First-principles data

At the HSEsol level, PtMo3Hf2 (#166) (on the lattice of Hf2Ta3Pt) shows a frequency of the lowest Γ-point optical mode (negative values denote imaginary frequencies) of 56.82 cm-1.

At the LDA level, ordered Rb0.5K0.5AuSe0.75S0.25 (#44) (remark: doubtful: it includes the strain energy of another functional's geometry) shows a mixing enthalpy with respect to Amm2 RbKAu2S2 and Amm2 RbKAu2Se2 of 2.885 meV atom⁻¹.

According to LDA, AlAgSiS4 (#82) (+1% biaxial strain in the (001) plane, other dimensions held) has a theoretical Eg (direct) of 2.891 eV.

According to PBEsol, AuNaK2F6 (#225) (remark: doubtful: the cells may be in different spin or electronic states, so their differences needn't come from the stated change; without LO-TO splitting) has an ω_max(Γ) of 497 cm-1.

Experiment gives MgSnO3 (phase not stated) an optical gap of 3.38 eV (film, direct allowed, spray-deposited from 1:1 Mg:Sn solution, annealed at 500 C, Tauc plot). At the HSE06+D3(BJ) level, magnesium metastannate (#11) (+3% biaxial strain in the (001) plane) shows a theoretical bandgap energy of 3.44 eV.

Experimentally, SrO4Cl2 (Ccce) has a = 5.98, b = 12.752, c = 5.979 Å (293 K, diffraction, on the paper's own axes). Experimentally, SrO4Cl2 (phase not stated) has a density of 3.23 g/cm³ (298 K). According to HSE06+D3, SrO4Cl2 (Ccce) has a cell parameter a of 5.954 Å, a b-axis lattice constant of 13.07 Å, a c lattice constant of 5.920 Å, a density of 3.207 g cm⁻³ and an avg. NN distance rNN of 1.702 Å.

At the PET-MAD-S 1.6 (machine-learned potential) level, HgLiCsTe2 (#119) shows a polycrystalline shear modulus in the Voigt-Reuss-Hill approximation of 12.09 GPa, a modulus of elasticity (Hill average) of 29.99 GPa, an elastic stiffness c11 of 45.04 GPa, an elastic stiffness c12 of 3.75 GPa, an elastic stiffness c13 of 11.20 GPa and an elastic stiffness c33 of 31.46 GPa.

According to PBEsol, AlGa2BP4 (#121) has a frequency of the lowest Γ-point optical mode (negative values denote imaginary frequencies) of 134.7 cm-1, an isotropic average of the lattice thermal conductivity tensor at 300 K of 47.11 W/mK, a 300 K lattice thermal conductivity (LTC) transverse to the c axis of 50.00 W/mK, a c-axis lattice thermal conductivity at 300 K of 41.33 W/mK and an average lattice thermal conductivity of the isotopically pure crystal at 300 K of 49.32 W/mK.